DFT results

yttrium niobate (YNbO4) (P2/c, #13), (010) in-plane biaxial strain of +2% / HSE06@PBE / theoretical minimum vertical band gap: 5.754 eV; vs measured: unstrained YNbO4 (monoclinic fergusonite, C2/c): band gap = 4.55 eV (powder, UV-vis diffuse reflectance)
LiBaGaP2 (I-4m2) / GW (G₀W₀@PBE) / theoretical minimum vertical band gap: 1.009 eV
Ge4S2SeTe (Cm), +1.5% uniaxial strain along [001] / rSCAN / theoretical minimum vertical band gap: 0.425 eV
RbAlSiO4 (P63, #173) / GGA-PBE / theoretical minimum vertical band gap: 4.824 eV